Simulation summary

MgLa2O4 [I4/mmm], -0.8% biaxial strain in the (001) plane by r2SCAN meta-GGA → energy relative to the unstrained cell 1.586 meV/atom, mean in-plane stress, positive in tension -2.151 GPa
In4GaNAs4 [I-4m2] by PET-OMAD-S (machine-learned potential) → shear modulus (Hill average) 29.48 GPa, Young's modulus (Hill average) 76.97 GPa, elastic constant C11 117.7 GPa, elastic constant C12 30.96 GPa, elastic constant C13 51.67 GPa, elastic constant C33 90.07 GPa
MgCl2 [P42/mnm], +1% biaxial strain in the (001) plane by HSE06@PBE → calculated smallest direct gap 5.918 eV [expt.: unstrained MgCl2 (R-3m): band gap = 9.2 eV]
HfWO5 [Pmn21], -1.2% uniaxial strain along [100] by PET-OMat-S (machine-learned potential) → volume 14.5 Å³ per atom
Sc2BiAlO6 [R3], +2.25% shear strain between [11-20] and [0001] by PET-OMat-S+D3(BJ) (machine-learned potential) → energy relative to the unstrained cell 1.398 meV/atom, shear stress 1.643 GPa
simple cubic antimony, at 1.5 GPa by DFT-LDA → volume 27.5 Å³ per atom [expt.: Sb (Pm-3m) at ambient pressure: volume = 31.55 Å³/atom (diffraction)]
PbSbAsO6 [P-31c], +2.4% biaxial strain in the (0001) plane, other dimensions held by DFT (PBEsol) → mean electron effective mass 0.36 electron masses
Ga2NAs [P3m1] by revTPSS → volume 16.7 Å³ per atom
diamond-cubic Ge [Fd-3m] by GFN1-xTB (tight binding) → bulk modulus 69 GPa [expt.: bulk modulus = 75.2 GPa (single crystal, 298 K, from single-crystal stiffnesses)]
GeCuPF [P4/mmm] by DFT (PBE) → formation energy -0.54 eV per atom
Pd4AuAgSn4 [Pm] by r2SCAN meta-GGA (remark: doubtful: it includes the strain energy of another functional's geometry) → formation energy -0.35 eV per atom
AlN [F-43m], +2% uniaxial strain along [001] by GW (G0W0 from PBE) → calculated smallest direct gap 5.301 eV [expt.: AlN (F-43m): smallest direct gap = 5.93 eV (film, spectroscopic ellipsometry)]
Cr2O3 [R-3c], -2% biaxial strain in the (0001) plane by DFT (PBEsol) → calculated band gap 1.22 eV [expt.: unstrained Cr2O3 (R-3c): band gap = 3.3 eV (crystalline)]
HZO (HfZrO4) [Cmmm], -3% biaxial strain in the (001) plane, other dimensions held by PBE0@PBE → calculated band gap 6.66 eV
hcp iron [P63/mmc], +0.5% biaxial strain in the (0001) plane by PET-MAD-S 1.6 (machine-learned potential) (remark: without LO-TO splitting) → highest zone-center phonon frequency 302 cm⁻¹
GaAlN2 [P3m1], +2% uniaxial strain along [1-100] by AM05 → hole mass (harmonic mean over directions) 0.592 m_e
ZrSnC2 [P-4m2] by r2SCAN meta-GGA (remark: doubtful: it includes the strain energy of another functional's geometry) → formation energy 0.20 eV per atom
BaPbTi2O6 [Pmm2] by AM05 (remark: doubtful: it relaxed to a cell whose proportions differ from the given one's by over 8%) → mean electron effective mass 0.70 electron masses
BaCaZr2O6 [Pmm2] by MACE-MPA-0 (machine-learned potential) → lowest optical phonon at the zone centre (negative if imaginary) -126.8 cm⁻¹
Ta5WN3 [Cm], -3% biaxial strain in the (100) plane by r2SCAN meta-GGA → lattice constant a 5.399 Å, lattice constant b 8.835 Å, lattice constant c 4.788 Å, density 16.44 g/cm³, mean distance to the nearest neighbour 2.099 Å, shortest distance from N to its first shell of neighbours 2.089 Å
Mg6Zn2CN [P4/mmm] by PET-OMat-S (machine-learned potential) → shear modulus (Hill average) 43.31 GPa, Young's modulus (Hill average) 107.2 GPa, elastic constant C11 123.3 GPa, elastic constant C12 39.73 GPa, elastic constant C13 41.10 GPa, elastic constant C33 123.1 GPa
TaW6 [Fmmm], +2% biaxial strain in the (010) plane by GFN1-xTB (tight binding) → energy relative to the unstrained cell 23.25 meV/atom, mean in-plane stress, positive in tension 10.07 GPa
GaB3N2P2 [Pmm2] by rVV10 → volume 14.0 Å³ per atom
double perovskite Sr2AlSbO6, +2.25% uniaxial strain along [110], other dimensions held by PBE+D4 → mean electron effective mass 0.24 electron masses